LDA predicts that a sheet of Janus PtSSe (space group P3m1) (1 layer) (remark: doubtful) has an electron affinity (EA) of 5.00 eV.
LDA gives a freestanding sheet of trigonal Ge₂SbScSe₅ (space group #156) (1 monolayer) (remark: doubtful) an electron affinity (EA) of 4.44 eV.
MACE-MPA-0 (machine-learned potential) predicts that hexagonal CoMnP (space group #189) has an average volume per atom of 11.2 Å^3/atom. When CoMnP (Pnma) is measured, the volume is 11.64 Å³/atom (diffraction).
PBEsol gives the (100) surface of orthorhombic GePdPtSi (space group #31) (5.3 Å thin film) an average distance from each atom to its closest neighbor of 2.408 Å, a film thickness measured between the outermost atomic centers of 3.550 Å and a minimum distance between any two atoms of 2.365 Å.
PBEsol gives the (110) surface of tetragonal InN₂Y (space group #123) (7.1 Å thin film) a density of states within about 0.2 eV of the Fermi energy of 0.075 states/eV per atom.
MACE-MPA-0 (machine-learned potential) gives triclinic AlBIn₂Sb₄ (space group #1) an average volume per atom of 29.9 Å^3/atom.
r2SCAN predicts that tetragonal Au₂BiGaSn₂ (space group #115) has a calculated electronic band gap of 0.00 eV.
PBEsol gives tetragonal AlCu₂GaS₄ (space group #82) (remark: doubtful) an orientationally averaged electronic relative permittivity εr,∞ of 7.817 and a zero-frequency electronic refractive index (directional average) of 2.796.
HSE06@PBE predicts that a freestanding sheet of rhombohedral Ga₂SeTe (space group #160) (2L) (remark: doubtful) has an electron affinity (EA) of 4.28 eV.
PBEsol predicts that the (11-20) surface of trigonal Ga₂PSb (space group #156) (6.1 Å thin film) has a calculated electronic band gap of 0.30 eV.
WC gives the (010) surface of orthorhombic MoTi (space group #65) (4.6 Å thin film) a workfunction of 4.68 eV.
PBE gives the (110) surface of tetragonal HZO (space group #88) (7.1 Å thin film) an ionization potential of 5.77 eV.
PBE predicts that a freestanding sheet of MoS₃Se₃W₂ (remark: doubtful) has an ionization potential of 5.28 eV.
PBEsol predicts that the (11-20) surface of trigonal As₂CoNi (space group #164) (9.0 Å thin film) has a workfunction of 5.04 eV.
PBEsol predicts that cubic Fe₃Ta (space group #225) has a magnetic moment per atom of 1.25 Bohr magnetons per atom.
PBE predicts that orthorhombic Cl₂LiNaO₈ (space group #38) (remark: doubtful) has an average volume per atom of 13.7 Å^3/atom.